Simulation summary

the orthorhombic WMo3 (110) surface [Cmme, no. 67] (thickness t = 7.8 Å) was studied in DFT (PBE), where its density of states within about 0.2 eV of the Fermi level equals 0.992 states/eV per atom.
Ru2Ir [C2/m] was studied in PET-OMAD-S (machine-learned potential), where its volume equals 13.5 Å³/atom.
The (110) surface of SnSiO4 [C2221] (5.1 Å film) was studied in r2SCAN meta-GGA, where its surface energy equals 0.46 J/m2.
Within DFT-LDA, Co(Al) (site 2 of 2) in rhombohedral Sc2InAl2N5 [R3m, no. 160] (site fraction 1/8) is found to have a lattice constant a of 3.056 Å, a lattice constant c of 37.01 Å, a mean distance from the doped site to its 6 nearest neighbours of 2.065 Å and a change in volume per atom of -0.740 %.
Within RPBE, the hexagonal Ni3Sn (0001) surface (thickness t = 8.4 Å) (remark: doubtful) is found to have a density of states within about 0.2 eV of the Fermi level of 0.917 states/eV per atom.
Cl(Se) (next to 6 Sb) in monoclinic BiSb3Se3Te3 [Cm, no. 8] (site fraction 1/9) was studied in PBE+D3(BJ) (remark: doubtful), where its net spin moment of the cell equals 0.120 μB and its largest spin moment on one atom equals 0.008 μB.
Within r2SCAN meta-GGA, a neutral C vacancy (site 1 of 3) in GeC [Imm2] (30-atom cell) is found to have a density of states within about 0.4 eV of the Fermi level of 0.234 states/eV per atom.
The (10-10) surface of CuBi [P63/mmc] (11.3 Å film) was studied in CHGNet 0.3.0 (machine-learned potential), where its surface energy equals 0.37 J/m2.
Within WC, the (110) surface of CuSn4 [Ccce] (11.1 Å film) (remark: doubtful) is found to have a density of states within about 0.2 eV of the Fermi level of 0.469 states/eV per atom.
Within DFT (PBE), the (0001) surface of beta-Sn3N4 [P63/m] (6.9 Å film) is found to have an electron affinity of 4.96 eV.
When Sb2Te3 (rhombohedral, R-3m) is measured, the highest zone-centre phonon is 165 cm⁻¹ (Raman spectroscopy). Within SevenNet-0+D3(BJ) (machine-learned potential), orthorhombic antimony telluride [Pnma, no. 62] (remark: without LO-TO splitting) is found to have a highest zone-center phonon frequency of 150 cm-1.
The (010) surface of lautite (CuAsS) (thickness t = 5.7 Å) was studied in DFT (PBE), where its ionization energy equals 4.93 eV.
trigonal Cu2InAlO4 [P-3m1, no. 164] was studied in PBE+D3 (remark: doubtful: it includes the strain energy of another functional's geometry), where its formation energy equals -1.48 eV/atom.
tetragonal Ba2SbTaO6 [P4/mmm, no. 123] was studied in DFT (PBEsol), where its lattice constant a equals 4.187 Å, its lattice constant c equals 8.500 Å, its density equals 7.505 g/cm³, its mean distance to the nearest neighbour equals 2.221 Å and its mean distance from Sb to its 6 nearest neighbours equals 2.166 Å.
Experimentally, Sn4As3 (R-3m) has a = 4.09, c = 36.06 Å (laitakarite type). Within r2SCAN meta-GGA, rhombohedral Sn4As3 [R-3m, no. 166] is found to have a lattice constant a of 4.110 Å and a lattice constant c of 36.43 Å.
tetragonal BaSrO20 [P422, no. 89] was studied in MACE-MPA-0 (machine-learned potential) (remark: doubtful: it includes the strain energy of another functional's geometry), where its formation energy equals -0.59 eV/atom.